Simulation summary

Formula  Symmetry  Case  Functional  Remark  Result  lab value
ordered Mg3.25Zn1.75SbO7F  I-42m, no. 121  -  DFT-HSE06  -  calculated direct gap E_g^dir 3.38 eV  -
Al4GaNa8HSi6BO26F  P1, no. 1  -  DFT-HSE06  -  calculated direct gap E_g^dir 5.02 eV; calculated band gap including spin-orbit coupling 5.02 eV  -
ReCaTlO5  Cmcm, no. 63  -  DFT-HSE06  -  calculated direct gap E_g^dir 3.18 eV  -
Al4Be3As4Te3  P63, no. 173  -  DFT-HSE06  -  calculated direct gap E_g^dir 2.79 eV; calculated band gap including spin-orbit coupling 2.33 eV; crystal density 4.27 g/cm³; E_hull (compound itself excluded from the hull) 22 meV atom⁻¹  -
β-silver telluride  P21/c, no. 14  -  DFT-HSE06  -  calculated direct gap E_g^dir 0.75 eV  -
arsenic dioxide  P21, no. 4  -  DFT-HSE06  -  calculated direct gap E_g^dir 5.24 eV; calculated band gap including spin-orbit coupling 5.18 eV  -
calcium peroxide  Immm, no. 71  spin polarization neglected  DFT-r2SCAN  -  calculated direct gap E_g^dir 3.03 eV  -
potassium bismuthate  C2/m, no. 12  spin polarization neglected  r2SCAN+rVV10  -  calculated direct gap E_g^dir 1.84 eV  -
CaY2O4  Pnma  -  DFT-HSE06  -  calculated direct gap E_g^dir 5.32 eV  -
KBa3Ga5Se10Cl2  P1  -  r2SCAN+rVV10  -  calculated direct gap E_g^dir 2.97 eV  -
ZnMo2O4  C2/m  -  r2SCAN+U  -  calculated direct gap E_g^dir 2.31 eV  -
TlInSe2  P63/mmc  -  DFT-HSE06  -  calculated direct gap E_g^dir 1.25 eV; calculated band gap including spin-orbit coupling 0.20 eV  TlInSe2 (I4/mcm): band gap 1.18 eV (300 K, optical absorption edge); TlInSe2 (TlSe type, I4/mcm): smallest direct gap 1.36 eV (single crystal, forbidden direct transition, extrapolated to zero pressure, optical absorption)
K2Mo3O10  Pnma  -  DFT-HSE06  -  calculated direct gap E_g^dir 4.37 eV  -
Ga2Nd2CaO7  Cmc21, no. 36  -  DFT-r2SCAN  4f levels left out  calculated direct gap E_g^dir 4.47 eV  -
TaBiBa2O6  R-3, no. 148  -  DFT-HSE06  -  calculated direct gap E_g^dir 3.62 eV; calculated band gap including spin-orbit coupling 2.97 eV  TaBiBa2O6 (R-3): band gap 3.2 eV (film, 40 nm, optical absorption)
2H-molybdenum disulfide  -  -  DFT-HSE06  -  calculated direct gap E_g^dir 2.15 eV  -
Nb7VO20  Immm  -  DFT-PBEsol  -  calculated direct gap E_g^dir 1.93 eV  -
ordered Mg0.2Cd0.2Zn0.6Se  R3m, no. 160  -  DFT-HSE06  -  calculated direct gap E_g^dir 2.04 eV; calculated band gap including spin-orbit coupling 1.89 eV  -
MgYLiN2  P3m1, no. 156  -  DFT-HSE06  -  calculated direct gap E_g^dir 3.98 eV; calculated band gap including spin-orbit coupling 3.19 eV  -
AuAc2Rb3S4  P21/m, no. 11  -  DFT-HSE06  -  calculated direct gap E_g^dir 1.45 eV; calculated band gap including spin-orbit coupling 1.39 eV  -
Cs4Mg3F10  I4/mmm  -  r2SCAN+rVV10  -  calculated direct gap E_g^dir 7.49 eV  -
B-vanadium pentoxide  -  -  DFT-HSE06  -  calculated direct gap E_g^dir 2.81 eV  V2O5 (Pmmn): smallest direct gap 2.3 eV (powder, diffuse reflectance)
MoMgBiLiO6  Pnma, no. 62  -  DFT-HSE06  -  calculated direct gap E_g^dir 4.40 eV; calculated band gap including spin-orbit coupling 4.21 eV  -
NaSn6Ge24MoTe32  P1, no. 1  -  DFT-HSE06  -  calculated direct gap E_g^dir 0.59 eV  -